Calculated properties

| Compound | Space group | System | Method | Remark | Result | lab value |
|---|---|---|---|---|---|---|
| triclinic indium aluminum gallium selenide In2AlGaSe4 | No. 1 | (010) biaxial strain, ε = -1.6% | PET-OMAD-S (machine-learned potential) | - | average volume per atom 25.2 A^3/atom | - |
| monoclinic C6H6N2OTe2 | No. 4 | - | rVV10 | without LO-TO splitting | top zone-centre optical mode 3285 cm-1 | - |
| orthorhombic potassium niobium sulfide KNbS3 | No. 38 | -1.2% uniaxial strain parallel to [001] | DFT-r2SCAN | doubtful: it relaxed to a cell whose proportions differ from the given one's by over 8% | theoretical direct band gap 1.387 eV | - |
| tetragonal intermetallic Sr5Cu | No. 123 | - | DFT-PBEsol | - | lowest ω_opt(Γ) (< 0 if imaginary) 36.29 cm-1 | - |
| monoclinic tantalum palladium sulfide Ta2PdS6 | No. 12 | (100) biaxial strain, ε = +1% | HSE06+D3(BJ) | - | average volume per atom 18.4 A^3/atom | unstrained Ta2PdS6 (C2/m): volume 19.25 Å³/atom (diffraction) |
| orthorhombic intermetallic MoCr3 | No. 63 | - | MACE-MPA-0 (machine-learned potential) | - | formation energy per atom 0.07 eV atom⁻¹ | - |
| tetragonal cesium copper carbide CsCuC2 | No. 131 | - | DFT-HSE06 | - | formation energy per atom 0.22 eV atom⁻¹ | - |
| tetragonal intermetallic Ta2Co9Ni | No. 123 | - | DFT-HSE06 | - | theoretical bandgap energy 0.00 eV | - |
| Ba2PbZr3O9 | C2 | +1.2% biaxial strain in the (100) plane | DFT-PBEsol | - | E_strain 3.212 meV per atom; average in-plane stress (σ_xx + σ_yy)/2 (tensile > 0) 3.120 GPa | - |
| cubic SiF4 | No. 217 | - | vdW-DF-cx | - | Poisson's ratio (Voigt–Reuss–Hill average) 0.290 | - |
| tetragonal intermetallic Fe5Pb | No. 123 | - | r2SCAN+rVV10 | - | net magnetization 2.30 Bohr magnetons per atom | - |
| 3R-AgScO2 | - | - | DFT-PBEsol | - | formation energy per atom -2.35 eV atom⁻¹ | - |
| tetragonal intermetallic Re4Fe2PtPd3 | No. 99 | - | DFT-PBEsol | - | formation energy per atom 0.28 eV atom⁻¹ | - |
| triclinic C10H10Br2N2 | No. 2 | - | EV93 | - | conduction-band effective mass 2.41 m_0 | - |
| orthorhombic TiPd martensite | - | +1% strain along the [001] axis, no transverse cell relaxation | DFT-HSE06 | - | theoretical bandgap energy 0.00 eV | - |
| orthorhombic Cr2CN | No. 51 | - | TPSS | doubtful: it includes the strain energy of another functional's geometry | energy per atom referenced to the P-6m2 atomic arrangement 6.849 meV per atom | - |
| tetragonal tin zirconium lead oxide Sn2ZrPbO6 | No. 99 | P = 5 GPa | HSE12 | - | theoretical direct band gap 3.609 eV | - |
| cubic Sr4Ga6O12S | No. 217 | - | DFT-PBEsol | - | modulus of rigidity (Hill average) 17.97 GPa; Young's modulus (Voigt–Reuss–Hill average) 50.22 GPa; elastic constant C11 100.3 GPa; elastic constant C12 71.85 GPa; elastic constant C44 21.03 GPa | - |
| rhombohedral barium scandium iron oxide BaSc2FeO6 | No. 148 | - | DFT (LDA) | doubtful: it includes the strain energy of another functional's geometry | formation energy per atom -2.86 eV atom⁻¹ | - |
| tetragonal yttrium lutetium phosphide Y4LuP5 | No. 87 | under biaxial strain of +3% in the (001) plane, other dimensions fixed | DFT-r2SCAN | - | theoretical bandgap energy 0.00 eV | - |
| NaLiSnTeO6 | R3 | - | SevenNet-l3i5 (machine-learned potential) | - | modulus of rigidity (Hill average) 24.08 GPa; Young's modulus (Voigt–Reuss–Hill average) 61.16 GPa; elastic constant C11 187.8 GPa; elastic constant C12 86.40 GPa; elastic constant C13 12.61 GPa; elastic constant C33 20.34 GPa | - |
| Sn3HfS3Se5 | P3m1 | +2% biaxial strain in the (0001) plane | rev-vdW-DF2 | - | theoretical bandgap energy 0.54 eV | - |
| SrSbAsO6 | P-31m | - | DFT-HSE06 | - | threshold energy for strong absorption (10 per micrometer) 5.514 eV; reflectance at 589 nm 8.079 %; refractive index at a wavelength of 589 nm 1.794; extinction coefficient κ (λ = 589 nm) 0.000; refractive index at a wavelength of 193 nm 2.075; extinction coefficient κ (λ = 193 nm) 0.390 | - |
| Sc2Bi2Sb2Te9 | Cm | at 2 GPa | r2SCAN+D3(BJ) | - | unit-cell edge length a 20.38 Å; b-axis lattice constant 4.185 Å; unit-cell parameter c 14.10 Å; crystal density 6.770 g/cc; nearest-neighbor distance averaged over all atoms 2.921 Å; shortest Sc–X distance (X in the first shell) 2.892 Å | - |
| benzene I (C6H6) | - | - | r2SCAN+rVV10 | - | conduction-band effective mass 1.61 m_0 | - |
| rhombohedral intermetallic Ru6Al | No. 148 | lattice parameters set to Cu6Al values | PBEsol+DMFT | - | maximum dynamically screened moment of a d shell in the paramagnetic state 0.133 μB; instantaneous d-shell moment (maximum over sites) 1.536 μB; mass enhancement m*/m 1.209 | - |
| WCo3Si5 | I-4m2 | - | DFT-PBEsol | - | elastic constant C33 299.9 GPa; elastic constant C44 96.37 GPa; Poisson's ratio (Voigt–Reuss–Hill average) 0.310; longitudinal wave speed c_L in a polycrystal 6.782 km s⁻¹; isotropic aggregate V_S 3.558 km s⁻¹; elastic Debye temperature θ_D 502.7 K | - |
| rhombohedral cadmium indium tantalum oxide Cd2InTaO6 | No. 146 | - | DFT-HSE06 | - | theoretical direct band gap 3.734 eV; hole effective mass m_h* harmonically averaged over directions 3.286 m_0 | - |
| Y4TiSb5 | I4/m | - | mBEEF | - | near-Fermi-level density of states (DOS, window half-width ≈ 0.2 eV) 0.465 states/eV per atom | - |
| rhombohedral Al7P2As3Bi2 | No. 160 | - | MS0 | doubtful: it includes the strain energy of another functional's geometry | formation energy per atom -0.42 eV atom⁻¹ | - |
| orthorhombic zinc tin arsenide ZnSnAs2 | No. 43 | - | DFT-PBEsol | - | average volume per atom 25.1 A^3/atom | ZnSnAs2 (I-42d): volume 25.04 Å³/atom (diffraction) |
| orthorhombic intermetallic Co6Sn5Al | No. 65 | - | MACE-MPA-0 (machine-learned potential) | - | lowest ω_opt(Γ) (< 0 if imaginary) 60.67 cm-1 | - |